{"compound": "hexagonal Na₃Sb", "space_group": "P6₃/mmc, no. 194", "system": "at 4 GPa", "method": "WC", "atomic volume [Å^3/atom]": 25, "observed": "Na3Sb (P63/mmc) at ambient pressure: volume = 29.48 Å³/atom (diffraction)"}
{"compound": "rhombohedral AgSr₂As", "space_group": "R3̄m, no. 166", "method": "MACE-MPA-0 (machine-learned potential)", "remark": "without LO-TO splitting", "highest phonon wavenumber at q = 0 (without LO–TO splitting) [cm-1]": 139}
{"compound": "monoclinic Ca₃Sr₃GeO₈", "space_group": "C2/m, no. 12", "system": "-3% biaxial strain in the (001) plane", "method": "r2SCAN", "a [Å]": 9.411, "b lattice parameter [Å]": 9.429, "unit-cell parameter c [Å]": 6.773, "volumetric mass density [g/cc]": 4.395, "nearest-neighbor distance averaged over all atoms [Å]": 2.168, "shortest Ca–neighbor distance in the first coordination shell [Å]": 2.298}
{"compound": "orthorhombic GaZnTiAl", "space_group": "Pmmm, no. 47", "method": "PET-MAD-S 1.6 (machine-learned potential)", "remark": "without LO-TO splitting", "highest phonon wavenumber at q = 0 (without LO–TO splitting) [cm-1]": 334}
{"compound": "orthorhombic Sb₂Te₂Se", "space_group": "Immm, no. 71", "method": "r2SCAN", "E_form [eV/atom]": -0.1}
{"compound": "orthorhombic GaVTa", "space_group": "Imma, no. 74", "system": "+1% biaxial strain in the (100) plane", "method": "PBEsol", "remark": "without LO-TO splitting", "highest phonon wavenumber at q = 0 (without LO–TO splitting) [cm-1]": 396}
{"compound": "trigonal MnCa₂I₆", "space_group": "P3̄1m, no. 162", "method": "HISS", "maximum spin magnetic moment on a single atom [μB]": 4.755}
{"compound": "tetragonal IrRu₂W", "space_group": "P4/mmm, no. 123", "method": "WC", "density of electronic states g(E) within roughly 0.2 eV on either side of the Fermi level [states/eV per atom]": 0.696, "average electron speed at the Fermi level [10⁵ m/s]": 4.913}
{"compound": "kotulskite (PdTe)", "system": "-0.75% uniaxial strain along [0001]", "method": "HSE06", "lowest zone-center optical phonon frequency (negative if imaginary) [cm-1]": 75.61}
{"compound": "rhombohedral ordered Hg₀.₈Mg₀.₂S", "space_group": "R3̄m, no. 166", "method": "N12", "atomic volume [Å^3/atom]": 20}
{"compound": "Pt2Au3", "space_group": "R-3m", "system": "+1% biaxial strain in the (0001) plane", "method": "r2SCAN", "atomic volume [Å^3/atom]": 17}
{"compound": "TaZr2Mo5", "space_group": "I4/mmm", "method": "HSE06", "density of electronic states g(E) within roughly 0.2 eV on either side of the Fermi level [states/eV per atom]": 0.711}
{"compound": "Sr2RuGa", "space_group": "R3m", "method": "r2SCAN", "a [Å]": 4.273, "unit-cell parameter c [Å]": 25.02, "volumetric mass density [g/cc]": 4.358, "nearest-neighbor distance averaged over all atoms [Å]": 2.858, "shortest Ru–neighbor distance in the first coordination shell [Å]": 2.467, "first-shell Ru bond distance (max.) [Å]": 2.467}
{"compound": "cubic Zn₃BeTe₄", "space_group": "P4̄3m, no. 215", "system": "-0.75% biaxial strain in the (111) plane", "method": "r2SCAN", "ΔE vs. the undeformed cell [meV atom⁻¹]": 1.090, "⟨σ_∥⟩ (tension positive) [GPa]": -0.874}
{"compound": "cubic AgNaK₂F₆", "space_group": "Fm3̄m, no. 225", "method": "r2SCAN", "remark": "doubtful: a missing or small moment may come from starting with too little spin, or none", "lowest zone-center optical phonon frequency (negative if imaginary) [cm-1]": -66.55}
{"compound": "tetragonal ordered Cu₂Te₀.₅Se₂.₅", "space_group": "I4/m, no. 87", "method": "HSE06", "density of electronic states g(E) within roughly 0.2 eV on either side of the Fermi level [states/eV per atom]": 0.450}
{"compound": "hexagonal Al₃AuLa₃Si₂", "space_group": "P6̄2m, no. 189", "method": "HSE06", "remark": "without LO-TO splitting", "highest phonon wavenumber at q = 0 (without LO–TO splitting) [cm-1]": 299}
{"compound": "monoclinic MoTiSnS₅Se", "space_group": "Cm, no. 8", "method": "r²SCAN+rVV10", "E_form [eV/atom]": -0.9}
{"compound": "Be2Zn2TeSe3", "space_group": "C2", "method": "HLE16", "electron effective mass m* [m0]": 0.24}
{"compound": "hexagonal Mn₂N", "space_group": "P6₃/mmc, no. 194", "system": "+2.4% biaxial strain in the (0001) plane", "method": "MACE-MPA-0 (machine-learned potential)", "lowest zone-center optical phonon frequency (negative if imaginary) [cm-1]": 102.0}
{"compound": "ScCuS2", "space_group": "P3m1", "method": "r²SCAN+D3(BJ)-ATM", "lowest zone-center optical phonon frequency (negative if imaginary) [cm-1]": 103.5, "one-third of the trace of the high-frequency dielectric tensor": 9.416, "long-wavelength index of refraction (isotropic average)": 3.069}
{"compound": "Ca2RuPtO6", "space_group": "C2/m", "method": "r2SCAN", "mean interatomic distance between platinum and its 6 nearest neighbouring atoms [Å]": 2.039, "mean interatomic distance between ruthenium and its 6 nearest neighbouring atoms [Å]": 2.019}
{"compound": "ScOF", "space_group": "Pnma", "method": "PBEsol", "Debye temperature Θ_D from the average sound velocity [K]": 617.9}
{"compound": "tetragonal Sc₂HgSe₄", "space_group": "P4̄2m, no. 111", "method": "HSE06", "computed smallest valence-to-conduction band gap at the same k-point [eV]": 2.083}
{"compound": "rhombohedral F", "space_group": "R3̄m, no. 166", "system": "at 2 GPa", "method": "LC-ωPBE", "remark": "doubtful: the result may owe much to the strain of another method's geometry", "computed band gap E_g [eV]": 11.8}
{"compound": "monoclinic SnHgPbMgTe₄", "space_group": "P2/m, no. 10", "method": "PBEsol", "remark": "doubtful: differences from other cells or methods may come from unequal k-meshes, smearings or other settings", "lowest zone-center optical phonon frequency (negative if imaginary) [cm-1]": 20.79}
{"compound": "triclinic GaLa₃Sc₄O₁₂", "space_group": "P1̄, no. 2", "method": "DD-RSH-CAM", "computed band gap E_g [eV]": 5.7}
{"compound": "VGe2W3", "space_group": "P4/mmm", "method": "r2SCAN", "E_form [eV/atom]": 0.3}
{"compound": "TaAu5", "space_group": "C2/m", "system": "+3% biaxial strain in the (001) plane", "method": "LDA (VWN)", "density of electronic states g(E) within roughly 0.2 eV on either side of the Fermi level [states/eV per atom]": 0.532}
{"compound": "tetragonal InIr₂Mg", "space_group": "P4/mmm, no. 123", "method": "PBEsol", "density of electronic states g(E) within roughly 0.2 eV on either side of the Fermi level [states/eV per atom]": 0.304, "average electron speed at the Fermi level [10⁵ m/s]": 8.080, "Hill shear modulus [GPa]": 88.33, "modulus of elasticity (Hill average) [GPa]": 228.4, "single-crystal elastic constant C11 [GPa]": 319.8, "single-crystal elastic constant C12 [GPa]": 83.71}
{"compound": "rhombohedral Sc₂CF₂", "space_group": "R3̄m, no. 166", "system": "+2.25% biaxial strain in the (0001) plane", "method": "rVV10", "ΔE vs. the undeformed cell [meV atom⁻¹]": 11.77, "⟨σ_∥⟩ (tension positive) [GPa]": 6.130}
{"compound": "ScSi2TaO8", "space_group": "I-4", "method": "r²SCAN+rVV10", "E_form [eV/atom]": -3.2}